How well do first-principles methods describe C8H10O4 (P21/c)?

### Volume
| source | value | notes |
|---|---|---|
| r2SCAN+rVV10 | 8.53 Å³/atom | calculated |
| expt. | 9.38 Å³/atom | 293 K, diffraction |